Calculated properties

hybrid DFT (HSE06) gives CCl2F2 (#43) a calculated direct gap Eg^dir of 7.31 eV.

hybrid DFT (HSE06) gives tetragonal LiBO2 a calculated direct gap Eg^dir of 9.26 eV. Measurements on LiBO2 (P21/c) find an optical gap of 7.56 eV (vacuum-UV transmission cutoff).

r²SCAN+U gives Mg5O2(AsO4)2 (#2) (nonmagnetic calculation) a calculated direct gap Eg^dir of 3.60 eV.

DFT (r2SCAN) predicts that Cu2ZnIn2S5 (#8) has a calculated direct gap Eg^dir of 0.32 eV.

hybrid DFT (HSE06) gives LiCa2FeN2 (#136) a calculated direct gap Eg^dir of 1.96 eV.

hybrid DFT (HSE06) gives Y4O4S3 (#38) a calculated direct gap Eg^dir of 3.13 eV, a calculated electronic band gap Eg with SOC included of 3.13 eV, a crystal density of 4.63 g/cc and a decomposition energy ΔEd (compound minus competing phases) of 30 meV per atom.

DFT (r2SCAN) predicts that dolomite-type SrSn(BO3)2 has a calculated direct gap Eg^dir of 5.15 eV.

hybrid DFT (HSE06) gives Ca2P6O17 (#4) a calculated direct gap Eg^dir of 7.65 eV.

hybrid DFT (HSE06) gives Cs2CdSnSe4 (I-42m) a calculated direct gap Eg^dir of 2.68 eV.

hybrid DFT (HSE06) gives α-TiNBr (#59) a calculated direct gap Eg^dir of 1.57 eV.

hybrid DFT (HSE06) predicts that TeSe4 (Cc) has a calculated direct gap Eg^dir of 1.17 eV. In experiments on Te0.2Se0.8 (alloy, P3121), the band gap is 1.53 eV (film, transmittance and reflectance).

hybrid DFT (HSE06) predicts that Ga2GeS (I-42d) has a calculated direct gap Eg^dir of 1.65 eV and a calculated electronic band gap Eg with SOC included of 1.62 eV.

hybrid DFT (HSE06) predicts that Li4Ca3P4 (#71) has a calculated direct gap Eg^dir of 0.80 eV.

hybrid DFT (HSE06) predicts that CuCd2AlTe4 (I-4) has a calculated direct gap Eg^dir of 1.79 eV.

hybrid DFT (HSE06) predicts that LiAlS2 (#122) has a calculated direct gap Eg^dir of 4.59 eV.

hybrid DFT (HSE06) predicts that PbBrCl (Pnma) has a calculated direct gap Eg^dir of 4.55 eV.

hybrid DFT (HSE06) predicts that LuBiO4 (P4/nbm) has a calculated direct gap Eg^dir of 2.36 eV, a crystal density of 9.84 g/cc and a decomposition energy ΔEd (compound minus competing phases) of 24 meV per atom.

hybrid DFT (HSE06) predicts that NaSb (#14) has a calculated direct gap Eg^dir of 1.08 eV. Experimentally, NaSb (P21/c) has a band gap of 0.82 eV.

HSE06+D3 predicts that LaHBr2 (#194) has a calculated direct gap Eg^dir of 4.85 eV, a crystal density of 5.16 g/cc and a decomposition energy ΔEd (compound minus competing phases) of -42 meV per atom.

r²SCANh predicts that wolframite-type ScTaO4 (P2/c) has a calculated direct gap Eg^dir of 5.59 eV, a calculated electronic band gap Eg with SOC included of 5.58 eV, a crystal density of 6.93 g/cc and a decomposition energy ΔEd (compound minus competing phases) of -76 meV per atom.

hybrid DFT (HSE06) gives Ca2Ta2O7 (#227) a calculated direct gap Eg^dir of 3.79 eV and a calculated electronic band gap Eg with SOC included of 3.75 eV.

r²SCANh predicts that MgSn(BO3)2 (R-3) has a calculated direct gap Eg^dir of 5.84 eV, a calculated electronic band gap Eg with SOC included of 5.75 eV, a crystal density of 4.55 g/cc and a decomposition energy ΔEd (compound minus competing phases) of -21 meV per atom.

DFT (r2SCAN) predicts that Na2CaBi2Nb4O15 (#36) has a calculated direct gap Eg^dir of 2.92 eV.

hybrid DFT (HSE06) predicts that Nd3BiO6 (#148) (remark: 4f levels left out) has a calculated direct gap Eg^dir of 3.86 eV.

hybrid DFT (HSE06) predicts that NaAlTi3O8 (Cm) has a calculated direct gap Eg^dir of 4.44 eV.

hybrid DFT (HSE06) predicts that Al2Te2Se (#9) has a calculated direct gap Eg^dir of 2.92 eV.

hybrid DFT (HSE06) gives Sr5Ta4O15 (P-3c1) a calculated direct gap Eg^dir of 5.03 eV, a crystal density of 7.27 g/cc and a decomposition energy ΔEd (compound minus competing phases) of -1 meV per atom. Experimentally, Sr5Ta4O15 (hexagonal, P-3m1) has a band gap of 4.75 eV (powder).

hybrid DFT (HSE06) gives In4Sb2S9 (P-3c1) a calculated direct gap Eg^dir of 1.53 eV, a crystal density of 4.71 g/cc and a decomposition energy ΔEd (compound minus competing phases) of 95 meV per atom.

hybrid DFT (HSE06) gives Sr5P8 (#12) a calculated direct gap Eg^dir of 1.91 eV.

hybrid DFT (HSE06) gives gamma-Bi2Sn2O7 a calculated direct gap Eg^dir of 4.22 eV, a calculated electronic band gap Eg with SOC included of 3.38 eV, a crystal density of 8.56 g/cc and a decomposition energy ΔEd (compound minus competing phases) of 30 meV per atom. Measurements on Bi2Sn2O7 (phase not stated) find an optical gap of 2.75 eV (Tauc plot, hydrothermal powder, UV-vis diffuse reflectance).

hybrid DFT (HSE06) gives Tb2Se3 (Pnma) (remark: 4f levels left out) a calculated direct gap Eg^dir of 0.96 eV and a calculated electronic band gap Eg with SOC included of 0.89 eV.

HSE06+D3 gives chalcopyrite ZnSnAs2 a calculated direct gap Eg^dir of 0.91 eV, a crystal density of 5.68 g/cc and a decomposition energy ΔEd (compound minus competing phases) of -68 meV per atom. In experiments on it, the band gap is 0.59 eV (single crystal) and the density is 5.53 g/cm³ (298 K, pycnometry).